DFT results

CsSnI2Br perovskite [P4/mmm, tetragonal] (-1.5% axial strain in the [100] direction) was studied in PBE (remark: doubtful: so small a gap may close between the k-points), where its calculated band gap equals 0.05 eV. In the lab, unstrained CsSnI2Br (phase not stated) shows an optical gap of 1.37 eV (Tauc plot).

Within RPBE, orthorhombic LaMnSi2 [Cmcm, orthorhombic] ((100) in-plane biaxial strain of +3.6%) is found to have a calculated band gap of 0.00 eV.

Within LDA, monoclinic Ga2AlBN4 [Cm, monoclinic] is found to have a calculated band gap of 3.02 eV.

Cr2GaC MAX phase (+1.5% axial strain in the [1-100] direction) was studied in PW91, where its calculated band gap equals 0.00 eV. In the lab, unstrained Cr2GaC (Cr2AlC type, P63/mmc) shows a band gap of 0 eV (a metal, no gap).

orthorhombic WTiO4 [Cmmm, orthorhombic] (at 6 gigapascals) was studied in PBEsol, where its calculated band gap equals 0.00 eV.

cubic MgRh2Sn [Fm-3m, cubic] was studied in LAK, where its calculated band gap equals 0.00 eV.

Within PBEsol, orthorhombic HfTa3 [Cmmm, orthorhombic] (-3% axial strain in the [001] direction) is found to have a calculated band gap of 0.00 eV.

BiSbSe2Te [R3m] was studied in r2SCAN, where its calculated band gap equals 0.56 eV. Measurements on BiSbSe2Te (phase not stated) find a band gap of 0.3 eV (single crystal, approximate, bulk gap of topological insulator).

orthorhombic Ag2ClBr [Amm2, orthorhombic] was studied in PBE, where its calculated band gap equals 0.42 eV.

Within PBEsol0, monoclinic In3AlB2N6 [Cm, monoclinic] (at 2.5 gigapascals) is found to have a calculated band gap of 2.46 eV.

Within TPSS, cubic Hf3TiN4 [Pm-3m, cubic] is found to have a calculated band gap of 0.00 eV.

Within GFN1-xTB (tight binding), h-BN [P63/mmc, hexagonal] ((0001) in-plane biaxial strain of -2%) is found to have a calculated band gap of 3.53 eV. In experiments on unstrained BN (hexagonal, P63/mmc), the band gap is 6.5 eV (approximate value).

rhombohedral K2Sn2O3 [R-3m, rhombohedral] was studied in PBE, where its calculated band gap equals 1.23 eV.

monoclinic Zn2SO4 [P2/c, monoclinic] ((001) in-plane biaxial strain of +1.5%) was studied in LDA, where its calculated band gap equals 2.42 eV.

Within GLLB-SC, cubic BaTiO3 [Pm-3m, cubic] is found to have a calculated band gap of 3.81 eV. In experiments on it, the band gap is 3.41 eV (thermal gap from high-temperature equilibrium conductivity (above 600 C), conductivity minimum vs PO2).

rhombohedral Cs2FCl [R-3m, rhombohedral] (biaxially strained by +2.4% in the (0001) plane, cell otherwise fixed) was studied in LDA, where its calculated band gap equals 4.47 eV.

Within WC, tetragonal Zn5S4Se [I-4m2, tetragonal] ((001) in-plane biaxial strain of +2.4%) is found to have a calculated band gap of 1.60 eV.

rhombohedral Li2Mg4CoAu [R-3m, rhombohedral] was studied in r2SCAN, where its calculated band gap equals 0.00 eV.

Within HSE06, Cr3GaP [Pm-3m] is found to have a calculated band gap of 0.00 eV.

Within PBEsol, tetragonal Pb2HfSnO6 [P4/mmm, tetragonal] (at 15 gigapascals) is found to have a calculated band gap of 2.48 eV.

Within PBE, WMoRu6 [P-6m2] (-4.5% biaxial strain in the (11-20) plane, other dimensions held) is found to have a calculated band gap of 0.00 eV.

cubic In3GaP4 [P-43m, cubic] was studied in PW91, where its calculated band gap equals 0.83 eV. Experiment gives In0.75Ga0.25P (P63mc) a band gap of 1.6 eV (nanostructure, 10 K, photoluminescence assigned to band-to-band emission).

tetragonal CsMgBi [P4/nmm, tetragonal] was studied in PBE0, where its calculated band gap equals 1.65 eV.

monoclinic GaAl2PAs2 [Cm, monoclinic] was studied in PBE, where its calculated band gap equals 1.47 eV.